Simulation summary

TiNbO4 (Cmmm)
functional: PBE
cell volume per atom: 11 Å3/atom

In2PSb (P3m1)
functional: PBE
cell volume per atom: 31 Å3/atom

luzonite-type AlAs$_{4}$Ga$_{3}$
functional: MACE-MPA-0 (machine-learned potential)
cell volume per atom: 24 Å3/atom

Ga$_{2}$InN$_{5}$Sc$_{2}$ (Imm2)
functional: SevenNet-0 (machine-learned potential)
cell volume per atom: 11 Å3/atom

AgAu$_{2}$Pd (P-6m2)
functional: MACE-MPA-0 (machine-learned potential)
cell volume per atom: 17 Å3/atom

GeMoSi (I4mm)
functional: MACE-MPA-0 (machine-learned potential)
cell volume per atom: 14 Å3/atom

rock-salt YS (Fm-3m)
functional: r2SCAN
cell volume per atom: 21 Å3/atom
measured: volume = 20.65 Å³/atom (diffraction)

C$_{3}$NbTaW (I4mm)
functional: PET-MAD-S 1.6 (machine-learned potential)
cell volume per atom: 11 Å3/atom

AgKTe (P4/nmm)
functional: PET-OMAD-S (machine-learned potential)
cell volume per atom: 29 Å3/atom

SiGeO4 (P21)
functional: MACE-MPA-0 (machine-learned potential)
cell volume per atom: 16 Å3/atom

TaAsP (C2/m)
functional: PET-OMAD-S (machine-learned potential)
cell volume per atom: 17 Å3/atom

CsSi (Cmcm)
functional: PBEsol
cell volume per atom: 36 Å3/atom
measured: CsSi (P-43n): volume = 38.53 Å³/atom (293 K, diffraction)

HfPtSi (F-43m)
functional: PBE
cell volume per atom: 19 Å3/atom
measured: HfPtSi (Pnma): volume = 15.91 Å³/atom (diffraction)

CoFeMn$_{2}$ (F-43m)
functional: PBE
cell volume per atom: 11 Å3/atom

FeNi$_{3}$ (Pmmn)
functional: PBEsol
cell volume per atom: 11 Å3/atom
measured: FeNi3 (Pm-3m): volume = 11.14 Å³/atom (diffraction)

Cs4Au7Sn2 (R-3m)
functional: PBEsol
cell volume per atom: 31 Å3/atom
measured: volume = 30.41 Å³/atom (diffraction)

GaAlO3 (R3c)
functional: PET-OMAD-S (machine-learned potential)
cell volume per atom: 9 Å3/atom

AlGaInO$_{6}$Sc (R3)
functional: MACE-MPA-0 (machine-learned potential)
cell volume per atom: 11 Å3/atom

Cu$_{5}$Ni$_{2}$ (R-3m)
functional: EAM (force field)
cell volume per atom: 12 Å3/atom

HfSi$_{4}$W$_{2}$Zr (Pm)
functional: PET-OMat-S (machine-learned potential)
cell volume per atom: 16 Å3/atom

MoN$_{2}$Ti (P-3m1)
functional: SevenNet-0 (machine-learned potential)
cell volume per atom: 10 Å3/atom

N$_{2}$NbTa (P-6m2)
functional: PET-MAD-S 1.6 (machine-learned potential)
cell volume per atom: 11 Å3/atom

cubic perovskite BaO$_{3}$Sn
functional: PBEsol
cell volume per atom: 14 Å3/atom
measured: volume = 13.87 Å³/atom (diffraction)

Au2AlGa3 (Pn-3m)
functional: MACE-MPA-0 (machine-learned potential)
cell volume per atom: 19 Å3/atom

CsKCl2 (Cmcm)
functional: r2SCAN
cell volume per atom: 36 Å3/atom

Al$_{2}$NiRh (P4/mmm)
functional: SevenNet-l3i5 (machine-learned potential)
cell volume per atom: 13 Å3/atom

VSe2 (P-3m1)
functional: PBE+D3(BJ)
remark: not the ground state
cell volume per atom: 19 Å3/atom

B$_{2}$CLuNi$_{2}$ (I4/mmm)
functional: PBEsol
cell volume per atom: 10 Å3/atom

ZnZr$_{2}$ (Fmmm)
functional: PBE
cell volume per atom: 21 Å3/atom

AgO$_{3}$Sb (P4/mbm)
functional: PBEsol
cell volume per atom: 12 Å3/atom
measured: AgO3Sb (Fd-3m): volume = 13.44 Å³/atom (298 K, diffraction)

AlIn$_{3}$N$_{4}$ (P3m1)
functional: PBE
cell volume per atom: 15 Å3/atom

α-cristobalite SiO2 (P41212)
functional: MACE-MPA-0 (machine-learned potential)
cell volume per atom: 16 Å3/atom
measured: volume = 14.11 Å³/atom (10 K, diffraction)